DFT results

Within DFT-PBE, PtPb4 in P4/nbm, no. 125 is found to have a V/N of 28.5 Å³ per atom. In experiments on it, the volume is 26.55 Å³/atom (diffraction).
silver hollandite (AgMn4O8) was studied in DFT-r2SCAN, where its crystallographic density Dx equals 5.67 g cm⁻³, its cohesive energy equals 4.80 eV/atom and its electronic density of states at the Fermi level N(EF) equals 0.32 per eV per atom.
strontium iron niobate in Fm-3m, no. 225 was studied in DFT-r2SCAN, where its maximum magnetic moment on an individual atom equals 3.92 μB, its μ0M equals 0.00 T and its energetic preference for ferromagnetism over the lowest-lying alternative ordering equals -37 meV per magnetic atom.
Within DFT-r2SCAN, disodium peroxide in Fddd, no. 70 is found to have a magnetic moment per atom of 0.00 μ_B/atom.
Within DFT-HSE06, LaThO2N in P3m1, no. 156 is found to have a computed E_gap of 3.81 eV.
TiFe4P2 in P42/mnm was studied in DFT-r2SCAN, where its E_form equals -0.48 eV/atom.
Within DFT-r2SCAN, LaCeOs4 in R-3m, no. 166 is found to have a magnetic moment per atom of 0.00 μ_B/atom.
Within DFT-r2SCAN, ordered Ge0.5Si0.5O2 in R3, no. 146 is found to have a V/N of 19.1 Å³ per atom.